DFT results

PET-MAD-S 1.6 (machine-learned potential) run on CdIrSi3 (space group I4mm) (remark: without LO-TO splitting) finished: maximum zone-center phonon frequency (no LO-TO splitting) = 449 1/cm
r2SCAN meta-GGA run on TaMo3 (space group P4/mmm), same cell size and shape as WMo3 finished: mean carrier speed at the Fermi energy = 7.183 10⁵ m/s
Stillinger-Weber (force field) run on zinc-blende cadmium(II) telluride, (001) biaxial strain, ε = +1.5% finished: average volume per atom = 35 A^3/atom; vs measured: unstrained CdTe (F-43m): volume = 34.01 Å³/atom (diffraction)
r2SCAN meta-GGA run on hexagonal nickel monoselenide (space group P63/mmc) finished: phonon-induced electrical resistivity parallel to the basal plane at 300 K = 39.05 uOhm cm, c-axis resistivity due to electron-phonon scattering at 300 K = 22.92 uOhm cm, λ = 0.789, average distance an electron travels between collisions at 300 K = 3.868 nm